{"compound": "Ag3AsO4", "space_group": "P-43n, #218", "system": "under biaxial strain of -3% in the (001) plane", "method": "r2SCAN meta-GGA", "V/N [Å³ per atom]": 14.2, "measured": "unstrained Ag3AsO4 (P-43n): volume 14.31 Å³/atom (diffraction)"}
{"compound": "K2NiH4", "space_group": "I4/mmm, #139", "method": "GGA-PBEsol", "bulk modulus B_0 [GPa]": 17}
{"compound": "Ti5Al3", "space_group": "I4/mcm, #140", "system": "cell parameters taken from Zr5Al3", "method": "GAM", "spin polarization around the Fermi energy [%]": -2.67, "maximum atom-resolved spin moment [Bohr magnetons]": 0.423}
{"compound": "Ca3WO6", "space_group": "P21/c, #14", "system": "under uniaxial strain of -1.2% in the [100] direction", "method": "r2SCAN meta-GGA", "V/N [Å³ per atom]": 12.9, "measured": "unstrained Ca3WO6 (P21/c): volume 12.91 Å³/atom (diffraction)"}
{"compound": "SrPbHgO2Cl2", "space_group": "Cm, #8", "method": "HSE06 hybrid DFT", "V/N [Å³ per atom]": 22.3}
{"compound": "Ti4PdPtNi2Si4", "space_group": "Pm, #6", "system": "cell parameters taken from Hf4PdPtNi2Si4", "method": "HSE06 hybrid DFT", "average nearest-neighbour interatomic distance [Å]": 2.516, "average distance from the Ti site to its 10 nearest neighbors [Å]": 2.798}
{"compound": "Mn2Pd3Al", "space_group": "P4mm, #99", "system": "opposite spins on successive (110) layers", "method": "GGA-PBEsol", "N(E) within ~0.4 eV of E_F [states/eV per atom]": 0.666, "maximum atom-resolved spin moment [Bohr magnetons]": 3.703, "energy relative to the FM-initialized state [meV per Mn atom]": 50.34}
{"compound": "Cs2RuF6", "space_group": "P-3m1, #164", "method": "DFT-LDA", "maximum atom-resolved spin moment [Bohr magnetons]": 1.107}